First-principles data

- TiHfBaEuO6 (F-43m), constrained to the EuSrHfTiO6 lattice: DFT-PBE mean distance to the nearest neighbour 2.156 Å, mean distance from the Ba site to its 12 nearest neighbours 2.852 Å
- FeNbO4 (Cmmm), no spin: DFT (LDA) energy relative to the ferromagnetic start -111.9 meV per Fe atom
- rutile titanium(IV) oxide: DFT-PBEsol (remark: without LO-TO splitting) top optical phonon 794 cm⁻¹ [expt.: highest zone-centre phonon 826 cm⁻¹ (rutile, B2g, highest Raman-active mode)]
- AgHgAsO3 (Cc): r²SCAN+D3(BJ) energy of formation -0.7 eV per atom
- ordered MoS1.5Se0.5 (P3m1), +0.5% [11-20] uniaxial strain: PBE+D3(BJ) lowest optical phonon at the zone centre (negative if imaginary) 35.04 cm⁻¹, mean electronic relative permittivity 13.30, long-wavelength refractive index (mean over directions) 3.647
- ordered W0.5Mo0.5O3 (Pmm2), -4.5% equibiaxial strain in (001): DFT-PBEsol lattice constant a 3.600 Å, lattice constant b 7.161 Å, lattice constant c 4.248 Å, density 5.697 g/cm³, mean distance to the nearest neighbour 1.783 Å, shortest distance from W to its first shell of neighbours 1.735 Å
- YTiGe (P4/nmm), +2.4% biaxial strain in the (001) plane: DFT-PBEsol volume 21 Å³ per atom [expt.: unstrained YTiGe (P4/nmm): volume 20.85 Å³/atom (diffraction)]
- HfSi2C3 (P3m1): DFT-PBE calculated band gap 1.1 eV
- SnVS4 (P2/m), under biaxial strain of +1.5% in the (100) plane, other dimensions fixed: PBE+D3(BJ) (remark: not the ground state) mean distance to the nearest neighbour 2.421 Å, shortest distance from V to its first shell of neighbours 2.380 Å, longest distance from V to its first shell of neighbours 2.406 Å
- ordered Mg0.75Zn0.25O (Pm-3m): DFT-PBEsol density 4.444 g/cm³, mean distance to the nearest neighbour 2.114 Å, lattice constant a 4.228 Å, mean distance from the Zn site to its 6 nearest neighbours 2.114 Å
- GaIn2ScO6 (R3): DFT-PBE elastic Debye temperature 481.9 K
- InB3N4 (Imm2), pressurized to 3 GPa: rVV10 volume 11 Å³ per atom
- AlB2-type VB2 (P6/mmm): SCAN energy of formation -0.7 eV per atom [expt.: formation enthalpy -48.7 kcal/mol (298 K)]
- Ba2Hf2Se3Te3 (P-6m2), at 2 GPa: DFT-PBE lattice constant a 7.417 Å, lattice constant c 6.412 Å, density 6.803 g/cm³, mean distance to the nearest neighbour 2.934 Å
- ordered Sn0.25Si0.75 (R3m): DFT-PBEsol lowest optical phonon at the zone centre (negative if imaginary) 71.97 cm⁻¹
- Mg4N (Pm-3m): SevenNet-l3i5 (machine-learned potential) (remark: without LO-TO splitting) top optical phonon 496 cm⁻¹
- InCuGeSe4 (I-4), under biaxial strain of +2% in the (001) plane, other dimensions fixed: DFT-r2SCAN mean distance to the nearest neighbour 2.434 Å, shortest distance from Se to its first shell of neighbours 2.393 Å, longest distance from Se to its first shell of neighbours 2.635 Å
- Pd3PtSi4 (R3): DFT-r2SCAN density of states within about 0.2 eV of the Fermi level 0.320 states/eV per atom
- CoGa3 (P42/mnm): SevenNet-l3i5 (machine-learned potential) energy of formation -0.3 eV per atom [expt.: formation enthalpy -117.6 kJ/mol (powder, 298 K, direct synthesis calorimetry)]
- Mo3TaSe8 (P-6m2), +1.6% equibiaxial strain in (0001): GFN1-xTB (tight binding) volume 20 Å³ per atom
- NbTaO5 (Pm), pressurized to 6 GPa: DFT-PBE volume 14 Å³ per atom
- zinc-blende InP (F-43m), +2% biaxial strain in the (001) plane, other dimensions held: PBE+D4 mean electron mass 0.03 electron masses [expt.: unstrained InP (zincblende, F-43m): electron mass 0.077 m_e (300 K)]
- AgCo3W2 (R-3m): MACE-MPA-0 (machine-learned potential) lowest optical phonon at the zone centre (negative if imaginary) -77.98 cm⁻¹
- WSSe, ultrathin sheet: DFT-PBEsol calculated smallest direct gap 1.834 eV